Calculated properties

1. Zr3Te2 (I4/mmm, no. 139): r²SCAN+D4 net magnetization 0.00 μB/atom
2. W2MnYO8 (P-1, no. 2), neutral O vacancy (V_O): r²SCAN+U net moment change per monovacancy (ΔM_vac) 2 μB
3. Sn16Cu19(01-1) surface (P1, no. 1): DFT (r2SCAN) r2SCAN energy change on adsorption of CO2 without dissociation -0.07 eV
4. TiTa2C2 (C2/c): DFT (r2SCAN) theoretical density 11.37 g cm⁻³, energy above the convex hull of competing phases 121 meV per atom, crystal binding energy relative to isolated atoms 7.90 eV/atom, DOS at the Fermi level 0.55 per eV per atom
5. ScLiSi2O6 (C2/c, no. 15): r²SCAN+rVV10 mean atomic volume 10.9 A^3/atom [observed: volume = 11.02 Å³/atom (diffraction)]
6. Ba8SrAu4TaO16 (P1): DFT (r2SCAN) theoretical density 7.28 g cm⁻³, energy above the convex hull of competing phases 162 meV per atom, crystal binding energy relative to isolated atoms 4.97 eV/atom
7. Al2IrHf5 (I4/mcm, no. 140): DFT (r2SCAN) mean atomic volume 20.0 A^3/atom
8. Pt9Dy2Ge3(100) surface (C2/c, no. 15): the study of adsorption in BEEF-vdW (on RPBE's structures) standard deviation of the oxygen adsorption energy over the BEEF-vdW ensemble 0.24 eV, BEEF-vdW ensemble spread in ΔE_ads(CO) 0.15 eV, standard deviation of E_ads(O) − E_ads(CO) over the BEEF-vdW ensemble 0.33 eV
9. AlPt4Fe3 (Pmmm, no. 47): DFT (r2SCAN) formation enthalpy -0.51 eV/atom
10. YPdZn (Pnma): r²SCAN+rVV10 bulk modulus 101 GPa
11. Ga2Mg2Se3S2 (P-3m1, no. 164): DFT (r2SCAN) net magnetization 0.00 μB/atom
12. Ga5Y3O12 (Ia-3d, no. 230), Ag interstitial (Ag_i): r²SCAN, against HSE06's band edges donor ionization energy 0.82 eV, acceptor CTL w.r.t. VBM 4.53 eV, ionisation energy of the defect's deepest level with respect to the closer band edge 1.35 eV